Calculated properties

Sn2TiBiO6 (Fm-3m) | DFT-LDA | density of states within about 0.2 eV of the Fermi level 0.199 states/eV per atom
Ge$_2$HfO$_6$Ti (Amm2, no. 38) | DFT (PBEsol) | density 6.012 g/cm³ | mean distance to the nearest neighbour 1.901 Å | lattice constant a 7.679 Å | lattice constant b 5.636 Å | lattice constant c 5.969 Å | mean distance from the Ge site to its 5 nearest neighbours 2.301 Å
ReTe$_2$, 2D sheet | DFT (PBE) | mean distance to the nearest neighbour 2.705 Å | height between the outermost atoms 3.302 Å | lattice constant a 3.711 Å | mean distance from the Re site to its 6 nearest neighbours 2.705 Å
In2Ga4P5As (Cm), -3.6% uniaxial strain along [100] | revPBE (remark: doubtful) | mean electron effective mass 0.30 m_e
InNi$_2$Sn (Fm$\bar{3}$m, no. 225), biaxial ε$_∥$ = -2%, (001) plane | vdW-DF-cx | volume 15.1 Å³/atom
AlCu$_2$O$_4$Sc (P$\bar{3}$m1, no. 164) | HSE06 hybrid DFT | theoretical band gap 3.44 eV
HfO$_4$Si (F$\bar{4}$3m, no. 216) | r2SCAN meta-GGA | volume 23.2 Å³/atom; vs observed: HfO4Si (I41/amd): volume 10.73 Å³/atom (diffraction)
YAl4N5 (I4/m) | DFT (PBE) (remark: without LO-TO splitting) | highest zone-center phonon frequency 733 cm-1